Computed values

1. monoclinic PbCGe2Si6 (Cm, no. 8): SOGGA average volume per atom 19.1 Å³/atom
2. orthorhombic La3PAs2 (Immm, no. 71): DFT-PBEsol average volume per atom 27.9 Å³/atom
3. tetragonal NbGeAs (P4/nmm, no. 129): r²SCAN+D3(BJ) average volume per atom 16.7 Å³/atom
4. monoclinic Li6Ba4TaNbN8 (C2, no. 5): PET-OMAD-S (machine-learned potential) average volume per atom 15.1 Å³/atom
5. monoclinic Ti5Ta (P2/m, no. 10): DFT-r2SCAN average volume per atom 17.5 Å³/atom
6. Zr4CuAu3In4 (P-43m): DFT-r2SCAN average volume per atom 21.9 Å³/atom
7. tetragonal Tl2MnCl2Br4 (I4/mmm, no. 139): DFT-r2SCAN average volume per atom 28.7 Å³/atom
8. orthorhombic trinickel boride (Ni3B) (Cmcm, no. 63): SevenNet-l3i5 (machine-learned potential) average volume per atom 9.3 Å³/atom [lab value: Ni3B (Pnma): volume = 9.48 Å³/atom (293 K, diffraction)]
9. rhombohedral nickel selenide (NiSe) (R-3m, no. 166): r²SCAN+D3(BJ) average volume per atom 17.6 Å³/atom [lab value: NiSe (P63/mmc): volume = 15.55 Å³/atom (diffraction)]
10. tetragonal Sn2PbCdS4 (P4/mmm, no. 123): PET-MAD-S 1.6 (machine-learned potential) average volume per atom 24.2 Å³/atom
11. tetragonal germanium (Ge) (P42/mnm, no. 136): DFT-PBEsol average volume per atom 26.0 Å³/atom [lab value: Ge (Fd-3m): volume = 22.63 Å³/atom (298 K, diffraction)]
12. trigonal Cu2AsCl (P3m1, no. 156): DFT-r2SCAN average volume per atom 17.1 Å³/atom
13. rhombohedral CsCrSe2 (R3m, no. 160): DFT-r2SCAN average volume per atom 26.4 Å³/atom
14. hexagonal SmPdP (P63/mmc, no. 194): MACE-MPA-0 (machine-learned potential) average volume per atom 19.8 Å³/atom
15. monoclinic Be3CuSe2Te2 (C2, no. 5): DFT-r2SCAN average volume per atom 20.5 Å³/atom
16. tetragonal LaCu2P2 (I4/mmm, no. 139): DFT-r2SCAN average volume per atom 17.1 Å³/atom
17. cubic NbWCo4 (F-43m, no. 216): DFT-PBEsol average volume per atom 11.9 Å³/atom
18. tetragonal V2Pt3Zn (P4/mmm, no. 123): DFT-PBEsol average volume per atom 13.8 Å³/atom
19. rhombohedral cadmium sulfide (CdS) (R3m, no. 160): SevenNet-0 (machine-learned potential) average volume per atom 26.2 Å³/atom [lab value: CdS (F-43m): volume = 24.81 Å³/atom (diffraction)]
20. monoclinic copper germanium sulfide (Cc, no. 9): MACE-MPA-0 (machine-learned potential) average volume per atom 18.7 Å³/atom
21. CaCdZnNAs (P21/m): DFT-PBEsol (remark: doubtful: the cells may differ in a second way, such as a distortion that only some of them made, so their differences needn't come from the stated change) average volume per atom 17.3 Å³/atom
22. double perovskite NaBa2O6I: HSEsol average volume per atom 14.0 Å³/atom
23. monoclinic TlCuBiCl6 (C2, no. 5): PET-OMat-S (machine-learned potential) average volume per atom 31.9 Å³/atom
24. ScBi2SbTe6 (Pm): r²SCAN+D3(BJ) average volume per atom 33.4 Å³/atom
25. monoclinic Co6AlAgCu6 (Pm, no. 6): MACE-MPA-0 (machine-learned potential) average volume per atom 12.1 Å³/atom
26. orthorhombic Ir4Ni2Pd3 (Immm, no. 71): DFT-PBEsol average volume per atom 13.5 Å³/atom
27. tetragonal BaMgPF (P4/nmm, no. 129): DFT-r2SCAN average volume per atom 22.2 Å³/atom
28. Al5N3As2 (C2): DFT-PBEsol average volume per atom 14.3 Å³/atom
29. hexagonal aluminum antimonide (AlSb) (P63/mmc, no. 194): DFT-r2SCAN average volume per atom 23.4 Å³/atom [lab value: AlSb (F-43m): volume = 28.86 Å³/atom (diffraction)]
30. H4NCl (P-43m): rVV10 average volume per atom 9.3 Å³/atom
31. tetragonal InSnBi (I4mm, no. 107): DFT-PBEsol average volume per atom 27.6 Å³/atom
32. tetragonal Co2AgCu (I4/mmm, no. 139): MACE-MPA-0 (machine-learned potential) average volume per atom 13.0 Å³/atom